{"formula": "TlNaO", "sg": "R3m", "xc": "r2SCAN+rVV10", "remark": "without LO-TO splitting", "highest phonon wavenumber at q = 0 (without LO–TO splitting) [cm-1]": 364}
{"formula": "Cs3Sb2I9", "sg": "R3m", "xc": "r2SCAN+rVV10", "total magnetic moment per atom [μB per atom]": 0.00}
{"formula": "Ta₂CS₂", "sg": "P6₃/mmc", "xc": "r2SCAN", "width of the transparency window above the lowest plasmon [eV]": 0.24, "width of the photon-energy range with indefinite permittivity [eV]": 0.22, "CIELAB chroma C*_ab": 3, "lightness in CIE L*a*b* colour space": 72, "a* (+ red, − green)": -1, "colour coordinate b*": 3}
{"formula": "RaPdPtO4", "sg": "Pnma", "xc": "r2SCAN", "formation energy per atom [eV atom⁻¹]": -1.32}
{"formula": "Cs₂SiTe₃", "sg": "C2/m", "xc": "r2SCAN", "mass per unit volume [g/cc]": 4.06, "ΔE vs. competing phases [meV atom⁻¹]": -7, "cohesive energy [eV atom⁻¹]": 3.00}
{"formula": "HfGeTe₄", "sg": "Pmn2₁", "case": "gap: own, wavelength: 589, thickness: 500", "xc": "r2SCAN with independent particles and r2SCAN's gap, at long wavelengths", "independent-particle refractive index in the long-wavelength limit": 3.46, "static birefringence Δn (IPA)": 0.597}
{"formula": "NiGeSe", "sg": "Pca21", "xc": "r2SCAN+rVV10", "total magnetic moment per atom [μB per atom]": 0.00}
{"formula": "WMgO₄", "sg": "I4₁/a", "xc": "HSE06", "computed energy band gap [eV]": 4.48, "experiment": "WMgO4 (P2/c): band gap = 4.95 eV (77 K, excitation threshold of thermally stimulated luminescence)"}